DFT results

orthorhombic ordered W0.25Mo0.75SSe [#25], P_Se defect (next to 3 Mo), 1 out of 8 by HSE06 -> calculated width of the largest electronic gap close to EF 0.749 eV, calculated E_LUMO − E_HOMO 0.000 eV
orthorhombic CuGeO3 [#51], Se_Ge defect, 12.5% Se substitution by r2SCAN (remark: not the ground state) -> calculated width of the largest electronic gap close to EF 0.879 eV, calculated E_LUMO − E_HOMO 0.879 eV; vs lab value: undoped CuGeO3 (orthorhombic chain germanate, Pmma): band gap 3.5 eV (optical absorption)
orthorhombic Sc2Se2Te [#71] by LDA -> calculated width of the largest electronic gap close to EF 0.578 eV, calculated E_LUMO − E_HOMO 0.578 eV
MgCN2 [R-3m], Pd substituting for Mg, 1 in 16 by RS-DDH (remark: doubtful) -> calculated width of the largest electronic gap close to EF 3.583 eV
monoclinic HgWO4 [#15], N_O defect (4-fold site), 1 out of 16 by CAM-B3LYP -> calculated width of the largest electronic gap close to EF 5.461 eV, calculated E_LUMO − E_HOMO 5.461 eV, net spin magnetization integrated over the cell 1 μ_B, maximum spin magnetic moment on a single atom 0.730 μ_B
tetragonal Ga2Te5 [#87], Na_Te defect (4-fold site), 1 out of 20 by HLE17 -> calculated width of the largest electronic gap close to EF 1.336 eV, calculated E_LUMO − E_HOMO 0.000 eV; vs lab value: Ga2Te5 (I4/m): smallest direct gap 1.36 eV (film, optical absorption corrected for scattering)
InN [F-43m] by CAM-B3LYP -> calculated width of the largest electronic gap close to EF 3.214 eV, calculated E_LUMO − E_HOMO 3.214 eV; vs lab value: band gap 0.61 eV (zincblende, direct)
cuprite (Cu2O), Rh_Cu defect, 1 out of 16 by HSE06 -> calculated width of the largest electronic gap close to EF 1.262 eV, calculated E_LUMO − E_HOMO 1.262 eV; vs lab value: undoped Cu2O (Pn-3m): band gap 2.17 eV (300 K, direct)
In3GaSe3S [R3m] by LDA -> calculated width of the largest electronic gap close to EF 0.221 eV, calculated E_LUMO − E_HOMO 0.221 eV
tetragonal WO3 [#113], Au_W defect, 1 out of 8 by HSE06 (remark: doubtful: the moment doesn't fit the electron count, so bands are partly filled on this k-mesh) -> calculated width of the largest electronic gap close to EF 1.260 eV, calculated E_LUMO − E_HOMO 0.000 eV, net spin magnetization integrated over the cell 0.500 μ_B, maximum spin magnetic moment on a single atom 0.092 μ_B; vs lab value: undoped WO3 (P21/c): band gap 2.7 eV
monoclinic CdHg2Se2Te [#8], Sb_Te defect, 1 out of 6 by HSE06 -> calculated width of the largest electronic gap close to EF 0.324 eV, calculated E_LUMO − E_HOMO 0.000 eV
orthorhombic MgVO3 [#63], Nb_Mg defect, 1 out of 6 by PBEsol (remark: doubtful: the result may have an error that comes from the set-up or the analysis) -> calculated width of the largest electronic gap close to EF 0.372 eV